First-principles data

α-PbO<sub>2</sub>
functional: optB88-vdW
mean atomic volume: 14 Å^3/atom
measured: volume = 13.49 Å³/atom (diffraction)

α-Al<sub>2</sub>S<sub>3</sub> in P6<sub>1</sub>, No. 169, -1% biaxial strain in the (0001) plane
functional: PET-MAD-S 1.6 (machine-learned potential)
total energy per atom referenced to zero strain: 1.052 meV atom⁻¹
mean biaxial stress (tension positive): -0.808 GPa

WC-type NbN, -1.6% biaxial strain in the (0001) plane
functional: PW91
calculated band gap E<sub>g</sub>: 0.0 eV
measured: unstrained NbN (phase not stated): band gap = 0 eV (a metal, no gap)

La<sub>4</sub>S<sub>5</sub>O in Cm, No. 8
functional: HSE06@PBE
calculated smallest direct gap: 3.754 eV

YPb<sub>3</sub> in Pm-3m, No. 221
functional: SevenNet-0 (machine-learned potential)
G<sub>VRH</sub>: 7.59 GPa
VRH Young's modulus: 21.65 GPa
stiffness matrix element C11: 55.29 GPa
stiffness matrix element C12: 46.66 GPa
stiffness matrix element C44: 11.07 GPa
ν (Hill average): 0.427

K<sub>2</sub>CuCl<sub>4</sub> in P4/mmm, No. 123, on the lattice of K2PdCl4
functional: r2SCAN+rVV10
remark: doubtful
hole effective mass (harmonic mean over directions): 1.760 m_0

Ca<sub>3</sub>Zr<sub>3</sub>Sn<sub>2</sub>C<sub>2</sub> in P-4m2, No. 115, -0.5% biaxial strain in the (100) plane
functional: SevenNet-0 (machine-learned potential)
mean atomic volume: 21 Å^3/atom

Zr<sub>2</sub>TiVSi<sub>4</sub> in Pmmm, No. 47, at 2.5 GPa
functional: PBE
lattice parameter along the a axis: 3.684 Å
lattice parameter b: 4.502 Å
cell parameter along the c axis: 7.549 Å
mass density: 5.221 g/cc
⟨d<sub>NN</sub>⟩: 2.587 Å
shortest bond length from Ti to its first coordination sphere: 2.539 Å

Al in Fm-3m, No. 225
functional: r2SCAN
remark: doubtful
average Fermi velocity: 15.26 10⁵ m/s

MgZn<sub>2</sub>O<sub>3</sub> in Cm, No. 8, +1% biaxial strain in the (001) plane
functional: PBE
maximum distance from Mg to its first-shell neighbors: 2.007 Å
lattice strain Δd/d<sub>0</sub> of the (001) planes: -0.990 %

Li<sub>2</sub>Ni<sub>3</sub>SbO<sub>8</sub> in R-3m, No. 166, +3% biaxial strain in the (0001) plane
functional: PBEsol
net magnetic moment μ: 0.2 μ_B/atom

Cr<sub>3</sub>Te<sub>4</sub>, sheet
functional: PET-OMat-S (machine-learned potential)
formation energy: -0.1 eV per atom

In4TeSeS2 in P3m1
functional: PET-OMAD-S+D3(BJ) (machine-learned potential)
lowest zone-center optical phonon frequency (negative if imaginary): 23.26 cm-1

MnFe<sub>3</sub> in P4/mmm, No. 123, -2% biaxial strain in the (110) plane
functional: RPBE
calculated band gap E<sub>g</sub>: 0.0 eV

ScTaAg<sub>2</sub>Ga<sub>2</sub> in Pmc2<sub>1</sub>, No. 26
functional: MACE-MPA-0 (machine-learned potential)
K<sub>0</sub>: 118 GPa

RbBiO2 in C2/c
functional: PBEsol0
calculated smallest direct gap: 3.840 eV

MnFe2 in C2/m, -2.4% biaxial strain in the (010) plane
functional: PBEsol
remark: doubtful
total energy per atom referenced to zero strain: 13.65 meV atom⁻¹

CrCo2Si in Fm-3m
functional: vdW-DF-cx
net magnetic moment μ: 1.0 μ_B/atom

In2Ga3Al3N8 in Pm, -3% biaxial strain in the (001) plane, other dimensions held
functional: mBJ
hole effective mass (harmonic mean over directions): 0.838 m_0

LiLaZrTiO<sub>6</sub> in P2/m, No. 10
functional: r2SCAN
calculated smallest direct gap: 2.771 eV

Cu in Fm-3m
functional: TPSS
stiffness matrix element C44: 99.35 GPa
ν (Hill average): 0.335
isotropic aggregate V<sub>P</sub>: 5.208 km s⁻¹
S-wave velocity of the polycrystalline material: 2.593 km s⁻¹
θ<sub>D</sub> from elastic constants: 384.7 K
measured: C44 = 75.6 GPa (fcc, single crystal, 298 K), Poisson's ratio = 0.34 (fcc, 293 K), longitudinal speed of sound = 5010 m/s (298 K, rolled), transverse speed of sound = 2270 m/s (298 K, rolled), Debye temperature = 340 K (approximate value)

CaPd<sub>2</sub>Si<sub>2</sub> in I4/mmm, No. 139, at 6 GPa
functional: PBE
mean atomic volume: 17 Å^3/atom

NaGaSe<sub>2</sub> in I4/mcm, No. 140
functional: MACE-MPA-0 (machine-learned potential)
formation energy: -0.9 eV per atom

NiP2SnSe6 in C2
functional: HSE06
largest local spin magnetic moment μ<sub>spin</sub>: 1.455 μ_B

Ag2Se in I4/mmm, +0.5% biaxial strain in the (001) plane
functional: PBE
remark: without LO-TO splitting
top zone-centre optical mode: 71 cm-1

1T-HfSe2 in P-3m1, +0.75% biaxial strain in the (0001) plane
functional: r2SCAN0
calculated band gap E<sub>g</sub>: 1.8 eV
measured: unstrained HfSe2 (P-3m1): band gap = 1.13 eV

Be<sub>3</sub>HgO<sub>4</sub> in I-42m, No. 121
functional: HSE06
calculated smallest direct gap: 3.356 eV

rock-salt InN in Fm-3m, -1.5% biaxial strain in the (001) plane
functional: LDA
calculated smallest direct gap: 1.209 eV
measured: unstrained InN (wurtzite, P63mc): band gap = 0.7 eV (298 K, approximate)

Na<sub>2</sub>TaNbO<sub>6</sub> in R3, No. 146
functional: r2SCAN
mean atomic volume: 12 Å^3/atom

TiPt<sub>2</sub>NiSi<sub>4</sub> in Pm, No. 6, +0.8% biaxial strain in the (010) plane
functional: r2SCAN
calculated band gap E<sub>g</sub>: 0.0 eV

Ag<sub>3</sub>In<sub>4</sub> in I4/mmm, No. 139, +3% biaxial strain in the (001) plane
functional: PBE
calculated band gap E<sub>g</sub>: 0.0 eV

ThGeO<sub>4</sub> in I4<sub>1</sub>/a, No. 88, +1.5% biaxial strain in the (001) plane, other dimensions held
functional: r2SCAN
lowest zone-center optical phonon frequency (negative if imaginary): 108.8 cm-1
mean electronic dielectric constant ε<sub>∞</sub>: 4.127
zero-frequency electronic refractive index (directional average): 2.031
n<sub>e</sub> − n<sub>o</sub>: -0.011
measured: unstrained ThGeO4 (I41/amd): refractive index = 1.954 (at 589 nm, along c, polarizing microscope)